DFT results

tetragonal CaRu2GeAs [I4mm, No. 107], (100) in-plane biaxial strain of +0.5% by r2SCAN-L -> density of states within about 0.2 eV of the Fermi energy 0.558 states/eV per atom, E_strained − E_unstrained 0.293 meV atom⁻¹, mean in-plane stress (negative in compression) 0.861 GPa
tetragonal ordered Mg0.25Hg0.25Zn0.5Se [P-4m2, No. 115] by r²SCAN -> mean atomic volume 25.2 Å³ per atom
skippenite (Bi2Se2Te) [R-3m], +2.4% shear strain between [1-100] and [11-20] by HSE06+D3(BJ) -> calculated Eg (direct) 0.994 eV, E_strained − E_unstrained 1.704 meV atom⁻¹, shearing stress 0.787 GPa [experimental value: unstrained Bi2Se2Te (alloy, R-3m): band gap = 0.25 eV (ARPES at 10-80 K)]
Sr3BAsO3 [P63/mmc] by GGA-PBEsol -> E_form -2.41 eV/atom
orthorhombic LaLuCo2Si2 [Imma, No. 74] by PET-OMat-S (machine-learned potential) (remark: doubtful: it relaxed to a cell whose proportions differ from the given one's by over 8%; without LO-TO splitting) -> highest optical phonon frequency at Γ 359 cm-1
cubic Co3Ge [Pm-3m, No. 221] by GGA-PBEsol (remark: without LO-TO splitting) -> highest optical phonon frequency at Γ 282 cm-1
triclinic Cu3Ag3O2 [P1, No. 1] by r²SCAN -> density of states within about 0.4 eV of the Fermi energy 0.259 states/eV per atom, frequency of the highest optical mode at Γ in the computed cell 474.9 cm-1, mixing enthalpy with respect to P-31m Ag3O and P-31m Cu3O 25.80 meV atom⁻¹
rhombohedral Be4Mg3Se2Te5 [R3m, No. 160] by r²SCAN -> softest optical mode frequency at q = 0 (negative if unstable) 23.19 cm-1
rhombohedral ordered GaP0.5Sb0.5 [R3m, No. 160], +2.4% equibiaxial strain in (0001), other strain components zero by r2SCAN+rVV10 -> E_strained − E_unstrained 13.59 meV atom⁻¹, mean in-plane stress (negative in compression) 3.556 GPa
Ge2MgSe2Te [Immm] by r²SCAN -> mean atomic volume 23.5 Å³ per atom
cubic Si4C3Ge [P-43m, No. 215], (001) in-plane biaxial strain of +3% by GGA-PBEsol -> E_strained − E_unstrained 19.79 meV atom⁻¹, mean in-plane stress (negative in compression) 8.198 GPa
BaCa3Te4 [Cmmm] by r²SCAN -> mass per unit volume 4.507 g/cm³, avg. NN distance rNN 3.226 Å, lattice constant a 9.296 Å, unit cell dimension b 13.13 Å, c-axis length 4.637 Å, mean bond length between the Te site and its 6 nearest neighbours 3.284 Å
monoclinic ordered Mg0.5Cd0.25Zn0.25Se [Cm, No. 8], (001) in-plane biaxial strain of -0.8% by HSE06 -> calculated Eg (direct) 2.599 eV
monoclinic Tl2HfCl2Br4 [C2/m, No. 12] by DD-r2SCANH -> calculated bandgap energy 5.26 eV
rhombohedral Zn7S5SeTe [R3m, No. 160] by GGA-PBEsol -> E_form -0.47 eV/atom
LuScBiTe [P1] by HSE06 -> E_form -1.09 eV/atom
monoclinic HfZr2SSe5 [Cm, No. 8] by SCAN (remark: doubtful: it includes the strain energy of another functional's geometry) -> E_form -1.58 eV/atom
PbGe5 [Imm2] by rSCAN -> mean atomic volume 25.8 Å³ per atom
hexagonal ZrTaB4 [P6/mmm, No. 191], (1+1) SL by LDA -> density of states within about 0.4 eV of the Fermi energy 0.219 states/eV per atom
trigonal lithium indium telluride [P-3m1, No. 164], under uniaxial strain of +1.5% in the [11-20] direction, other dimensions fixed by GGA-PBEsol -> E_strained − E_unstrained 1.221 meV atom⁻¹, uniaxial stress (tension positive) 0.975 GPa
orthorhombic ordered Mg0.25Cd0.75Te [Amm2, No. 38] by r²SCAN -> lattice constant a 4.626 Å, unit cell dimension b 9.241 Å, c-axis length 13.05 Å, mass per unit volume 5.189 g/cm³, avg. NN distance rNN 2.820 Å
tetragonal lithium peroxide [P42/mnm, No. 136], (001) in-plane biaxial strain of -2% by HSE06 -> calculated bandgap energy 5.52 eV [experimental value: unstrained LiO (P63/mmc): optical gap = 3.0 eV (powder, 295 K, UV/Vis diffuse reflectance)]
rhombohedral NaBiSe2 [R-3m, No. 166] by r²SCAN -> mean atomic volume 26.9 Å³ per atom
tetragonal ordered Mg0.5Hg0.5S [P-4m2, No. 115], -1% [100] uniaxial strain by r²SCAN -> mean atomic volume 24.2 Å³ per atom
monoclinic Bi2OTe2 [C2/m, No. 12] by DD-r2SCANH -> calculated bandgap energy 0.70 eV
InSbTe3 [R3m], +1.5% shear strain between [1-100] and [0001] by HSE06+D3(BJ) -> calculated bandgap energy 0.27 eV
rhombohedral Pb4CdSTe4 [R-3m, No. 166], +1.6% equibiaxial strain in (0001), other strain components zero by GW (G₀W₀@r2SCAN) -> calculated Eg (direct) 1.042 eV
Pt2Si [I4/mmm], -1% uniaxial strain along [001] by GGA-PBEsol -> softest optical mode frequency at q = 0 (negative if unstable) 143.0 cm-1, phonon-induced electrical resistivity parallel to the basal plane at 300 K 4.816 μΩ·cm, 300 K lattice-scattering resistivity along c 3.531 μΩ·cm, electron-phonon coupling constant λ 0.273, electronic mean free path at T = 300 K 36.02 nm [experimental value: Pt2Si (I4/mmm): resistivity = 35.2 μΩ cm (film, 295 K, four-point probe)]
tetragonal PdAu2InSb2 [P-4m2, No. 115] by GGA-PBEsol -> density of states within about 0.2 eV of the Fermi energy 0.470 states/eV per atom, orientationally averaged unscreened plasma frequency 4.335 eV, Drude plasma frequency for light polarized in the basal plane 4.426 eV, ħω_p,c 4.148 eV, mean ρ0 × λ over crystal directions 17.78 10⁻¹⁶ Ω m², basal-plane ρλ 16.92 10⁻¹⁶ Ω m²
orthorhombic NbCo5 [Cmmm, No. 65] by r²SCAN -> density of states within about 0.4 eV of the Fermi energy 0.764 states/eV per atom, spin polarisation in the vicinity of the Fermi level -49.94 %, frequency of the highest optical mode at Γ in the computed cell 286.1 cm-1, largest atomic spin magnetic moment 1.753 μB
Ba2CdSeO6 [Fm-3m] by HSE06 -> E_form -1.77 eV/atom
cubic Hf3N4 [I-43d], +3% uniaxial strain along [110], other dimensions held by PET-MAD-S 1.6 (machine-learned potential) -> softest optical mode frequency at q = 0 (negative if unstable) 67.95 cm-1